Computed values

Within r²SCAN, monoclinic Ga$_{2}$GeI$_{8}$ (C2/m, #12) is found to have an average electron effective mass of 0.57 m_e. Within r²SCAN+D4, tetragonal mercurous bromide (I4/mmm, #139) is found to have a closest approach in energy of the top valence band to the next lower band around the VBM of 0.43 eV, a lowest hole effective mass in any crystal direction of 0.70 m_e, an effective hole mass m$_{h}$* along the direction of largest mass of 4.59 m_e and a VB1–VB2 splitting at the VBM of 0.75 eV. rhombohedral Zr$_{2}$CN (R-3m, #166) was studied in r²SCAN, where its net magnetization equals 0.00 Bohr magnetons per atom. rhombohedral bismuth triiodide was studied in HSE, where its calculated direct gap E$_{g}$^dir equals 3.09 eV. Experimentally, it has a smallest direct gap of 1.96 eV (single crystal, spectroscopic ellipsometry).